According to AM05, rocksalt KBr (space group Fm-3m) has a V/N of 37.1 Å³/atom. Experiment gives it a volume of 35.94 Å³/atom (diffraction).
At the HSE06@PBE level, an ultrathin sheet of SnGeSeTe (uniaxially strained by +3% along a shortest lattice vector, transverse dimensions unchanged) (remark: doubtful) shows an IP of 5.10 eV.
According to DFT-PBEsol, Sc2InBN4 (space group P2/m) has a ΘD (elastic) of 520.9 K.
According to SevenNet-0+D3(BJ) (machine-learned potential), MgZn6O7 (space group R3m) has a Voigt–Reuss–Hill shear modulus of 36.31 GPa, a Hill Young's modulus EH of 99.86 GPa, a second-order elastic constant C11 of 201.4 GPa, a second-order elastic constant C12 of 107.7 GPa, a second-order elastic constant C13 of 91.99 GPa and a second-order elastic constant C33 of 214.9 GPa.
According to DFT-PBE, RhCo (space group P-6m2) (biaxially strained by -1.2% in the (10-10) plane) has a net magnetization of 1.20 μB/atom.
According to DFT-PBEsol, PtCd2Zn (space group P4/mmm) (uniaxially strained by +1% along [001]) has a density of states within about 0.2 eV of the Fermi energy of 0.343 states/eV per atom and a Fermi-surface average of vF of 9.675 10⁵ m/s.
At the PET-MAD-S 1.6 (machine-learned potential) level, δ′-Ti2N (biaxially strained by -2% in the (100) plane) shows a V/N of 12.2 Å³/atom. Experiment gives unstrained Ti2N (I41/amd) a volume of 12.58 Å³/atom (diffraction).
According to PBE+U, Sr2MnPt2O7 (space group P-421m) has a V/N of 15.8 Å³/atom.
According to DFT-PBE, CoNi2Fe3 (space group P3m1) has a net magnetization of 1.81 μB/atom.
At the LAK level, Pb2ZrNbO6 (space group P4/mmm) (biaxially strained by +2% in the (001) plane) shows a density of states within about 0.2 eV of the Fermi energy of 0.476 states/eV per atom.
At the DFT-PBE level, Ti2CN (space group R-3m) (biaxially strained by -2% in the (0001) plane) shows a lattice strain Δd/d0 of the (0001) planes of 1.167 %.
According to DFT-PBE, In3GaP4 (space group R3m) (+2% strain along the [0001] axis, no transverse cell relaxation) has a mean distance to the closest neighbouring atom of 2.519 Å, a minimum first-shell distance around Ga of 2.412 Å and a distance from gallium to the furthest atom in its first coordination sphere of 2.502 Å.
According to GW (G₀W₀@PBE), HfTiZr2O8 (space group I-42m) (biaxially strained by +2.25% in the (001) plane) has a calculated smallest valence-to-conduction band gap at the same k-point of 5.179 eV.
According to DFT-PBEsol, Ru2CoNi (space group P3m1) has a density of states within about 0.2 eV of the Fermi energy of 1.175 states/eV per atom, a Fermi-surface average of vF of 3.124 10⁵ m/s, a spin polarization around the Fermi energy of -22.06 % and a maximum site-projected spin moment of 1.580 Bohr magnetons.
At the DFT (LDA) level, Mn2PCl (space group P3m1) shows a net magnetization of 0.04 μB/atom.
At the optB88-vdW level, Ti3Co3Ge2Si (space group P-6) shows a V/N of 13.6 Å³/atom.
According to DFT (r2SCAN), BaNiGeO4 (space group P212121) has a maximum site-projected spin moment of 1.640 Bohr magnetons.
At the rigid-ion Morse (force field) level, Mg4ZnO5 (space group R-3m) (biaxially strained by -3% in the (10-10) plane) shows a strain-induced change in total energy of 19.96 meV/atom and a mean in-plane normal stress in the tension-positive convention of -11.90 GPa.
According to rSCAN, Sn4GeSi3 (space group Pmm2) (+2.4% biaxial strain in the (010) plane, other dimensions held) has a calculated band-gap energy of 0.00 eV.
According to DFT-PBEsol, CuAl4 (space group Ccce) has a V/N of 16.5 Å³/atom.
According to DFT-PBEsol, MnP-type CrP (space group Pnma) has a bulk elastic modulus of 221 GPa.
According to DFT-PBEsol, Hf3W2Si3 (space group P63/mcm) has a density ρ of 12.55 g/cc, a mean distance to the closest neighbouring atom of 2.643 Å, a cell length a of 7.620 Å, a c-axis length of 5.196 Å and a mean bond length between the Hf site and its 15 nearest neighbours of 3.059 Å.
At the DFT-PBEsol level, Fe2GaN (space group P21) (biaxially strained by +2% in the (010) plane) shows a density of states within about 0.2 eV of the Fermi energy of 0.645 states/eV per atom, a spin polarization around the Fermi energy of -55.02 %, a maximum site-projected spin moment of 1.686 Bohr magnetons, a strain-induced change in total energy of 6.628 meV/atom and a mean in-plane normal stress in the tension-positive convention of 4.941 GPa.
According to DFT-PBEsol, Ba2LiGaO4 (space group P4/mmm) (lattice parameters set to Ba2LiInO4 values) has a mean distance to the closest neighbouring atom of 2.168 Å and a mean bond length between the Ga site and its 6 nearest neighbours of 2.124 Å.